| crystal | space group | case | measured | method | remark | intrinsic resistivity at 300 K [μΩ·cm] |
|---|---|---|---|---|---|---|
| orthorhombic intermetallic BaZnGa | Imm2 | with the lattice vectors of SrZnGa | - | DFT (PBEsol) | - | 101.2 |
| rhombohedral strontium tantalum nitride SrTaN2 | R-3m | - | - | DFT (PBEsol) | - | 35.5 |
| rhombohedral zirconium arsenide ZrAs | R3m | - | ZrAs (P63/mmc): resistivity = 393 μΩ cm (powder, 300 K, four-lead) | r2SCAN meta-GGA | doubtful | 54.3 |
| Li2AuIn | F-43m | - | - | r2SCAN meta-GGA | - | 9.2 |
| fluorite-type LaH2 | - | - | resistivity = 30 μΩ cm (295 K) | DFT (PBEsol) | - | 15.9 |
| hexagonal intermetallic ScNiSn | P63mc | - | - | DFT (PBEsol) | - | 42.5 |
| hexagonal tungsten niobium carbide W2Nb3C5 | P-6m2 | - | - | DFT (PBEsol) | - | 34.0 |
| trigonal copper nickel antimonide CuNiSb2 | P-3m1 | - | - | DFT (PBEsol) | - | 8.5 |
| tetragonal magnesium nickel phosphide MgNiP | I4/mmm | - | - | DFT (PBEsol) | - | 11.1 |
| rhombohedral scandium nitride Sc2N | R-3m | - | - | r2SCAN meta-GGA | - | 45.9 |
| hexagonal intermetallic ScZn2 | P-62m | - | - | r2SCAN meta-GGA | - | 32.2 |
| cubic scandium gallium nitride Sc6Ga2N | Fm-3m | (001) in-plane biaxial strain of +1% | - | DFT (PBEsol) | - | 53.5 |
| Pt2CdCu | P4mm | - | - | r2SCAN meta-GGA | doubtful | 6.5 |
| tetragonal intermetallic MoCu3Zn2 | P4/mmm | - | - | r2SCAN meta-GGA | doubtful | 11.1 |
| tetragonal intermetallic TaPtZn2 | P4mm | - | - | DFT (PBEsol) | - | 20.9 |
| orthorhombic ordered Mg3Ga0.5Al0.5 | Amm2 | - | - | DFT (PBEsol) | - | 9.8 |
| monoclinic ordered W0.5Mo0.5 | C2/m | with the lattice vectors of TaMo | - | r2SCAN meta-GGA | - | 7.1 |
| VW3 | Immm | - | - | r2SCAN meta-GGA | - | 4.4 |
| tetragonal intermetallic ScAuGaAl4 | P4/mmm | - | - | DFT (PBEsol) | - | 27.5 |
| tetragonal intermetallic TaGaAl2 | I4/mmm | - | - | r2SCAN meta-GGA | - | 21.8 |
| PtGe2 | Pnnm | - | resistivity = 28.2 μΩ cm | DFT (PBEsol) | - | 24.9 |
| orthorhombic titanium tungsten carbide TiW2C2 | Immm | - | - | r2SCAN meta-GGA | - | 22.6 |
| tetragonal barium ruthenium phosphide BaRuP | P4/nmm | - | - | r2SCAN meta-GGA | - | 46.6 |
| tetragonal intermetallic Sr2Zn3Al5 | P-4m2 | - | - | DFT (PBEsol) | - | 17.5 |
| Ir2RhPt | Pmm2 | - | - | r2SCAN meta-GGA | - | 7.6 |
| orthorhombic intermetallic SnCu | Cmcm | - | - | r2SCAN meta-GGA | - | 8.4 |
| tetragonal Hf2ZrC2N | I4mm | - | - | DFT (PBEsol) | - | 13.4 |
| Ti2CoAl8 | P4/mmm | - | - | r2SCAN meta-GGA | - | 18.1 |
| orthorhombic intermetallic CaYPtGa | Amm2 | - | - | DFT (PBEsol) | - | 58.3 |
| tetragonal intermetallic LaPt2Mg2 | P4/mmm | - | - | r2SCAN meta-GGA | - | 17.5 |
| cubic intermetallic Ta3Mo5 | Im-3m | - | - | r2SCAN meta-GGA | - | 4.6 |
| orthorhombic intermetallic ZrCuAl2 | Cmcm | - | - | DFT (PBEsol) | - | 88.2 |